First-principles data

LuPd₂ [No. 139] by DFT-LDA → theoretical VBM–CBM gap 0.00 eV
Sc₂FeBiO₆ [No. 146] by DFT (PBEsol) → largest single-site spin moment (m_max) 4.132 Bohr magnetons
InGa₄AlN₆ [No. 8] by PET-OMat-S (machine-learned potential) → bulk modulus 160 GPa
MnO2 [Fd-3m] by PET-OMat-S (machine-learned potential) → volume per atom 11.6 A^3/atom [experiment: MnO2 (P42/mnm): volume 9.30 Å³/atom (diffraction)]